Benchmark for C7H9Cl4Hg2NO (P-1)

### Volume
| source | value | notes |
|---|---|---|
| r2SCAN+rVV10 | 13.28 Å³/atom | calculated |
| lab | 13.79 Å³/atom | 150 K, diffraction |